DFT results

Mg3 S2 Se1 [R3, rhombohedral] by PBEsol -> electron band mass 0.23 m₀
InGaSe2, sheet, two layers, turned 180°, Se over Ga by PBEsol+D3(BJ) (remark: doubtful) -> E_vac − E_CBM 4.27 eV
Cr1 Fe1 Te2 [Pmma, orthorhombic], 1/1 superlattice by r2SCAN (remark: not the ground state; doubtful: it includes the strain energy of another functional's geometry) -> formation energy per atom 0.00 eV per atom
MoTe2 (molybdenum ditelluride), sheet, parallel-stacked bilayer, Te on top of Te by HSE06@PBE -> calculated minimum direct energy gap 1.495 eV
Ti4Ag2LiCu [P4mm], 1 + 1 superlattice by MACE-MPA-0 (machine-learned potential) -> GH 29.99 GPa, Young's modulus (Voigt–Reuss–Hill average) 79.25 GPa, single-crystal elastic constant C11 148.5 GPa, single-crystal elastic constant C12 32.14 GPa, single-crystal elastic constant C13 62.90 GPa, single-crystal elastic constant C33 75.03 GPa
Sn2STe [Pm] by MACE-MPA-0 (machine-learned potential) -> average volume per atom 30.9 Å^3/atom
Br1 I1 P2 Ti4 [P-6m2, hexagonal], 2/2 superlattice by LDA -> density of states within about 0.4 eV of the Fermi energy 0.651 states/eV per atom
Bi1 Li1 O6 Sn2 [R3, rhombohedral] by LDA -> harmonic average of the effective mass of holes over crystal directions 1.686 m₀
HfTaN2 [P-6m2] by PET-MAD-S 1.6 (machine-learned potential) -> average volume per atom 11.0 Å^3/atom
Co1 Pd3 Se2 Te2 [P3m1, trigonal] by AM05 -> formation energy per atom -0.26 eV per atom
InSe (indium monoselenide), sheet, bilayer, one layer rotated by 180°, Se directly above In by PBE+D3 -> ionisation energy 5.65 eV
Au2 Ge1 Lu2 Sn1 [P3m1, trigonal], 1/1 superlattice by PBEsol -> density of states within about 0.4 eV of the Fermi energy 0.172 states/eV per atom
Al2 As2 Ga1 Sb2 Ti1 [Pmm2, orthorhombic], 4/4 superlattice by rVV10 -> formation energy per atom -0.17 eV per atom
SrMnO3 (strontium manganite) [P63/mmc, hexagonal] by LDA -> largest atomic spin magnetic moment 2.564 μ_B [expt.: SrMnO3 (Pm-3m): ordered moment 2.6 μB (for Mn, 77 K, neutron diffraction)]
As2 Ba1 Ni2 [C2/m, monoclinic] by PBE -> average volume per atom 20.3 Å^3/atom
BiTeF [P63mc] by PBEsol -> harmonic average of the effective mass of holes over crystal directions 0.462 m₀
GaS (gallium(II) sulfide), sheet by vdW-DF-cx -> ionisation energy 6.39 eV
C1 N2 Nb1 Ta1 Ti1 [P1, triclinic], 2/2 superlattice by PBEsol -> formation energy per atom -0.99 eV per atom
TaWS2Se2 [Pm] by r2SCAN (remark: doubtful: it includes the strain energy of another functional's geometry) -> formation energy per atom -0.92 eV per atom
Co3 Ni3 Ru2 [P-4m2, tetragonal] by PET-OMat-S (machine-learned potential) -> bulk modulus K 172 GPa
Bi2 Se1 Te2, sheet, parallel-stacked bilayer, Te on top of Te by PBEsol -> calculated minimum direct energy gap 0.544 eV
WC-type niobium nitride by PBE -> average volume per atom 10.9 Å^3/atom [expt.: volume 10.44 Å³/atom (diffraction)]
Si4 Ti2 V1 Zr1 [Pmmm, orthorhombic] by RPBE -> formation energy per atom -0.41 eV per atom
Bi1 Sb1 Se2 Te1, sheet, 180°-twisted bilayer, Se-on-Se stacking by PBE0@PBE (remark: doubtful) -> ionisation energy 5.97 eV
Cd2 Se3 Zn1 [P3m1, trigonal] by HSE03 -> calculated energy gap 1.48 eV [expt.: Cd2 Se3 Zn1 (alloy, P63mc): band gap 1.99 eV (295 K, photoluminescence)]
Nb1 S4 W1 [P-6m2, hexagonal] by PBE+D3(BJ) -> calculated density 6.229 g cm⁻³, mean nearest-neighbour distance 2.435 Å, unit-cell edge length a 3.225 Å, lattice parameter c 11.99 Å, average distance between S and its 3 nearest neighbours 2.435 Å
Mo1 W3 [R-3m, rhombohedral] by revTPSS -> density of states within about 0.4 eV of the Fermi energy 0.499 states/eV per atom
In4 P1 Sb3 [P-43m, cubic] by LDA -> average volume per atom 31.1 Å^3/atom
Cd1 Mg3 S2 Se2 [Pm, monoclinic], 2/2 superlattice by WC -> average volume per atom 25.4 Å^3/atom
Ag1 Mn1 O2 [P63/mmc, hexagonal] by PBEsol -> density of states within about 0.4 eV of the Fermi energy 0.484 states/eV per atom, spin polarization around the Fermi energy -52.91 %, largest atomic spin magnetic moment 2.058 μ_B
Al2 Co1 Ir1 [P4/mmm, tetragonal] by PBEsol (remark: doubtful) -> largest atomic spin magnetic moment 0.157 μ_B
Ge2SnSiO8 [P1], 2 + 2 superlattice by PBEsol -> calculated density 3.712 g cm⁻³, mean nearest-neighbour distance 1.730 Å, unit-cell edge length a 5.005 Å, unit cell dimension b 7.345 Å, lattice parameter c 10.22 Å, average distance between Si and its 4 nearest neighbours 1.631 Å